compound	symmetry	system	expt.	functional	volume [Å^3/atom]
Y$_2$HfSiO$_7$	No. 8	-	-	DFT (PBEsol)	14.4
Pd$_2$GeSi	No. 4	+1.6% biaxial strain in the (001) plane	-	PET-OMAD-S (machine-learned potential)	14.9
h-MgO	P63/mmc	-	MgO (Fm-3m): volume = 9.34 Å³/atom (diffraction)	DFT-LDA	10.7
YSc$_3$Al$_2$N$_6$	No. 156	P3m1 order with 17% unlike pairs	-	DFT (PBE)	11.0
Ga$_2$AlPAs$_2$	No. 44	-1.2% uniaxial strain along [001]	-	DFT (PBE)	22.6
clausthalite (PbSe)	-	+0.8% biaxial strain in the (110) plane	unstrained PbSe (Fm-3m): volume = 28.45 Å³/atom (120 K, diffraction)	PET-OMat-S (machine-learned potential)	30.3
TiTaRu2	Fm-3m	-	-	DFT (PBE)	15.3
InGa$_2$AlSe$_6$	No. 146	+2.4% biaxial strain in the (0001) plane	-	DFT (PBEsol)	22.7
SrPbAsI	No. 25	-	-	PET-OMat-S+D3(BJ) (machine-learned potential)	45.5
Pb2SnTiO6	Fm-3m	-1.5% biaxial strain in the (001) plane	-	DFT (PBEsol)	12.5
MoV$_3$O$_8$	No. 8	at 9 GPa	-	vdW-DF-C09	10.8
HfSn$_3$O$_8$	No. 8	-	-	DFT (PBEsol)	14.2